Calculated properties

We ran r2SCAN+U on triclinic Sr3YCrTc3O12 (No. 1) and found that its magnetic moment per atom is 0.00 μB per atom.

When trigonal LiGeI3 (No. 156) is calculated with r2SCAN+D4, the D_calc is 4.38 g/cm^3 and the energy relative to the most stable decomposition products is 47 meV/atom.

When monoclinic C2H6O4N2S (No. 5) (no spin) is calculated with r2SCAN+D4, the average volume per atom is 10.0 Å³ per atom.

When RuAs (Pnma) is calculated with r2SCAN+rVV10, the average volume per atom is 15.1 Å³ per atom.

When orthorhombic RbK2AlP2 (No. 72) is calculated with HSEsol, the magnetic moment per atom is 0.00 μB per atom.

When tetragonal Gd2ZnSi2H (No. 127) is calculated with r2SCAN meta-GGA, the magnetic moment per atom is 0.00 μB per atom.

When monoclinic CsSnI3 (No. 14) is calculated with a learned potential, on a structure that the potential relaxed and DFT didn't, the V_MLIP (MLIP-relaxed geometry, not DFT-relaxed) is 41.39 Å³ per atom, the energy of formation ΔEf from a machine-learned interatomic potential at the geometry optimized with that potential rather than DFT is -1.046 eV/atom and the machine-learned force field energy above the hull of competing phases (MLFF-optimised geometry, not optimised by DFT) is 24 meV/atom. When CsSnI3 (Pnma) is measured, the volume is 43.59 Å³/atom (300 K, diffraction).

When tetragonal SrAu4Ga4 (No. 125) is calculated with r2SCAN meta-GGA, the magnetic moment per atom is 0.00 μB per atom.

When zircon-type ScPO4 (I41/amd) is calculated with r2SCAN+rVV10, the ΔEf is -3.23 eV/atom.

When tetragonal Ca2Cu3O4Cl2 (No. 139) is calculated with a test of r2SCAN's magnetic order (no splitting calculated), the average altermagnetic spin splitting (HSE06) is 0.000 eV.

When rhombohedral Cu2CrOsO6 (No. 146) is calculated with r2SCAN meta-GGA, the average volume per atom is 10.0 Å³ per atom.

We ran DFT (PBE) on MnRhSb (P4/nmm) and found that its D_calc is 8.74 g/cm^3, its energy relative to the most stable decomposition products is 121 meV/atom, its cohesive energy per atom is 4.30 eV/atom and its density of states at the Fermi level is 0.58 per eV per atom.

We ran r2SCAN+U on NaCrVF6 (P312) (remark: the magnetic order is undecided) and found that its magnetic moment per atom is 0.67 μB per atom.

We ran DFT (PBE) on cubic Ti5Rh3 (No. 229) and found that its average volume per atom is 15.2 Å³ per atom.

We ran HSE06 hybrid DFT on hexagonal CsCuTe (No. 194) and found that its calculated band gap Eg is 1.49 eV.

When cubic Mg4Rh7P6 (No. 229) is calculated with r2SCAN meta-GGA, the ΔEf is -0.84 eV/atom.